{"formula": "orthorhombic CuSiO₃ (copper metasilicate)", "sg": "#51", "case": "+1% (001) biaxial strain, out-of-plane dimension fixed", "lab value": "unstrained CuSiO3 (dehydrated dioptase, R-3): band gap = 3.52 eV (powder, 300 K, UV-VIS reflectance)", "xc": "PBEsol+DMFT", "remark": "not the ground state", "calculated bandgap energy [eV]": 3.71}